First-principles data

compound	space group	measured	method	result
CuSrSi	P6_3/mmc	-	r2SCAN	highest vibration at Γ, without the longitudinal shift 302 cm⁻¹; lowest optical vibration 85 cm⁻¹; frequency of Sr in step with its own copies 98 cm⁻¹
LiNbWO6	P3	-	r2SCAN	highest vibration at Γ, without the longitudinal shift 939 cm⁻¹; strongest Raman line between 120 and 400 cm⁻¹ 231 cm⁻¹; scattering efficiency of the strongest Raman line between 120 and 400 cm⁻¹ 2371.1 10⁻⁹ per cm and steradian; scattering efficiency of all the Raman lines between 120 and 400 cm⁻¹, longitudinal ones aside 7027.7 10⁻⁹ per cm and steradian; share of the strongest Raman line between 120 and 400 cm⁻¹ in the spectrum's area 24 %
CdSrCs2Br6	I4/m	-	r²SCAN+rVV10	highest vibration at Γ, without the longitudinal shift 175 cm⁻¹; scattering efficiency of the strongest Raman line above 50 cm⁻¹ 21.0 10⁻⁹ per cm and steradian; scattering efficiency of all the Raman lines above 50 cm⁻¹, longitudinal ones aside 64.4 10⁻⁹ per cm and steradian; share of the strongest Raman line in the area of all above 50 cm⁻¹, longitudinal ones aside 33 %
Berthollet's salt phase II	-	KClO3 (P21/m): highest zone-centre phonon 982 cm⁻¹ (Raman)	r2SCAN	highest vibration at Γ, without the longitudinal shift 945 cm⁻¹; strongest Raman line between 120 and 400 cm⁻¹ 151 cm⁻¹; scattering efficiency of the strongest Raman line between 120 and 400 cm⁻¹ 60.5 10⁻⁹ per cm and steradian; scattering efficiency of all the Raman lines between 120 and 400 cm⁻¹, longitudinal ones aside 65.2 10⁻⁹ per cm and steradian; share of the strongest Raman line between 120 and 400 cm⁻¹ in the spectrum's area 21 %
caesium tetrachloropalladate(II) (Cs2PdCl4)	P4/mmm	-	r²SCAN+rVV10	highest vibration at Γ, without the longitudinal shift 315 cm⁻¹; frequency of the strongest Raman line 96 cm⁻¹; scattering efficiency of the strongest Raman line above 50 cm⁻¹ 126.3 10⁻⁹ per cm and steradian; scattering efficiency of all the Raman lines above 50 cm⁻¹, longitudinal ones aside 352.8 10⁻⁹ per cm and steradian; share of the strongest Raman line in the area of all above 50 cm⁻¹, longitudinal ones aside 36 %
potassium iodate (KIO3)	R3	-	r2SCAN	highest vibration at Γ, without the longitudinal shift 797 cm⁻¹; scattering efficiency of the strongest Raman line between 700 and 1400 cm⁻¹ 1038.4 10⁻⁹ per cm and steradian; scattering efficiency of all the Raman lines between 700 and 1400 cm⁻¹, longitudinal ones aside 2275.1 10⁻⁹ per cm and steradian; share of the strongest Raman line between 700 and 1400 cm⁻¹ in the spectrum's area 33 %
Pb2BO3I	P321	-	r²SCAN+rVV10	highest vibration at Γ, without the longitudinal shift 1216 cm⁻¹; strongest Raman line between 120 and 400 cm⁻¹ 133 cm⁻¹; scattering efficiency of the strongest Raman line between 120 and 400 cm⁻¹ 278.2 10⁻⁹ per cm and steradian; scattering efficiency of all the Raman lines between 120 and 400 cm⁻¹, longitudinal ones aside 307.8 10⁻⁹ per cm and steradian; share of the strongest Raman line between 120 and 400 cm⁻¹ in the spectrum's area 25 %
Cu2BaAs2	I4/mmm	-	r²SCAN+rVV10	highest vibration at Γ, without the longitudinal shift 194 cm⁻¹